Computed values

compound, symmetry, system, measured, method, remark, result
Co2TaSi2, I4/mmm, -1.2% biaxial strain in the (100) plane, -, PBEsol, -, volume 12.2 A^3/atom
rhombohedral Mo3AsP2, R32, ordered R32 structure with 42% unlike-atom pairs, -, mTASK, -, electronic DOS in a window of about ±0.4 eV centered on the Fermi energy 0.373 states/eV per atom
hexagonal PdS, P6_3/mmc, (0001)-plane biaxial strain: -1%, "unstrained PdS (tetragonal PdS, P42/m): highest zone-centre phonon = 400.1 cm⁻¹ (ceramic, 10 K, Raman scattering)", r2SCAN, without LO-TO splitting, maximum zone-center phonon frequency (no LO-TO splitting) 218 cm^-1
trigonal PoBiBr, P3m1, -, -, r2SCAN+rVV10, -, orientationally averaged effective hole mass (harmonic average) 0.839 mₑ; median energy of optical transitions 3.290 eV
monoclinic Ga2Al3O8, C2/m, "-1.5% [100] uniaxial strain, lateral dimensions fixed", -, r2SCAN, -, average nearest-neighbor distance 1.851 Å; min. Al–1NN distance 1.864 Å; longest Al bond length in the first coordination shell 1.946 Å
cubic SnO2, Fd-3m, -, SnO2 (P42/mnm): band gap = 3.5 eV (approximate), GW (G0W0@PBE), -, calculated minimum vertical band gap 3.607 eV
trigonal MnNiTe2O8, P-3m1, -, -, PBEsol, -, magnetic moment 0.25 Bohr magnetons per atom
Ag2SiO3, P212121, +0.75% biaxial strain in the (001) plane, "Ag2SiO3 (P212121): a = 4.527, b = 7.108, c = 9.959 Å (diffraction, on the paper's own axes); unstrained Ag2SiO3 (orthorhombic, P212121): density = 6070 kg/m³", r2SCAN, -, cell length a 4.584 Å; b-axis length 7.036 Å; lattice constant c 10.02 Å; density ρ 5.998 g cm⁻³; average nearest-neighbor distance 1.822 Å; min. Ag–1NN distance 2.144 Å
monoclinic Sn3TiSSe7, Cm, -, -, HSE06, -, calculated minimum vertical band gap 1.030 eV
trigonal TlMgSbBr6, P312, -, -, r2SCAN, -, volume 35.1 A^3/atom
FeNi9Li2, P4/mmm, on the lattice of FeNi9Cu2, -, r2SCAN, -, electronic DOS in a window of about ±0.4 eV centered on the Fermi energy 0.738 states/eV per atom; electron spin polarization in an energy window around EF -62.68 %; maximum local spin moment 3.118 μ_B
TiTe2, Pa-3, -, -, LDA (VWN), doubtful: the result may owe much to the strain of another method's geometry, maximum local spin moment 0.616 μ_B